formula, symmetry, system, method, remark, net magnetization [μB per atom], experiment
Mn3IrP, P-4m2, -, PBEsol, -, 0.00, -
HoIr2Sn2, I4/mmm, -, PBEsol, -, 0.70, -
HCrO2, Pm, uniaxial [001] strain of -1.2%, PBEsol, -, 0.00, -
Zn2VP2O9, I4cm, -, PBE+U, -, 0.07, -
TaCrMoC3, P3m1, (0001) in-plane biaxial strain of -2%, PBE, -, 0.25, -
Fe3InO6, R3, -, PBEsol, -, 0.50, -
VCo6Ge3Si3, P6mm, -, PBEsol, -, 0.06, -
cubic dipotassium hexabromorhenate, Fm-3m, -, HSE06@PBE, not the ground state, 0.33, -
fct iron platinum, -, at a pressure of 5 GPa, WC, -, 1.64, FePt (P4/mmm) at ambient pressure: net moment = 1.7 μB/atom
rhombohedral bismuth iron oxide, R3c, uniaxial [0001] strain of -2%, PBE+U, -, 0.00, "BiFeO3 (perovskite): saturation moment per atom = 0.01 μB (in a saturating field, 5 K, weak ferromagnetism of canted antiferromagnet, epitaxial film, SQUID magnetometry)"
Ba4FeNiO8, Pc, +1.5% biaxial strain in the (001) plane, HSEsol, -, 0.43, -
MnCl2, P42/nmc, on the lattice of ZnCl2, LDA, -, 1.67, -
RuCoNi2, Cc, -, LDA, -, 0.62, -
VMnAs, P4/nmm, "+2.25% biaxial strain in the (100) plane, other dimensions held", PBEsol, -, 0.89, -
Cu2MnGaTe4, I-4, (001) in-plane biaxial strain of +1.6%, PBEsol, -, 0.50, -
Heusler MnNi2Ge, Fm-3m, at a pressure of 2.5 GPa, PBEsol, -, 0.93, -
MgCoO2, R-3m, -, HSE06, -, 0.75, -
beta-FeB, Pnma, -1% biaxial strain in the (001) plane, revPBE, -, 0.61, "FeB (Pnma): net moment = 0.55 μB/atom (from magnetic isotherms, on a polycrystal)"
V6GaPb, Pm-3, -, PBE, -, 0.22, -
CrTiCN, R3m, -, r²SCAN, -, 0.62, -
Mn2AuAl, P4/mmm, at the lattice parameters of Mn2AuZn, LDA, -, 0.00, -
VNbSe2S2, P3m1, -, rev-vdW-DF2, -, 0.13, -
CrFeZn2, P4/mmm, -, WC, not the ground state, 1.25, -
Ir3VO6, R3, -, PBE, -, 0.20, -
BiCrNi2O6, Ama2, -, PBE+U, -, 0.00, -
magnesium thiochromite, Fd-3m, at a pressure of 5 GPa, LDA, -, 0.86, -
Na3V3O8, P-3m1, -, PBE+U, -, 0.00, -
hexagonal close-packed nickel, -, -, r²SCAN, -, 0.69, Ni (Fm-3m): saturation moment per atom = 0.606 μB (at absolute zero)
VFeCoGe, F-43m, uniaxial [111] strain of -2.25%, PBE, -, 0.49, "unstrained VFeCoGe (alloy, Im-3m): saturation moment per atom = 0.4481 μB (100 K, magnetization isotherm to 3 T)"
CoFe, Cmmm, -, r²SCAN, -, 2.34, CoFe (Pm-3m): saturation moment per atom = 2.4 μB (nearly complete atomic order)
NaV2O5, Cmcm, -, PBEsol, -, 0.12, -
hausmannite (trimanganese tetroxide), -, "-2.25% uniaxial deformation along [001], cell otherwise fixed", PBE, not the ground state, 1.85, "unstrained Mn3O4 (spinel, I41/amd): saturation moment per atom = 0.2643 μB (single crystal, magnetometry)"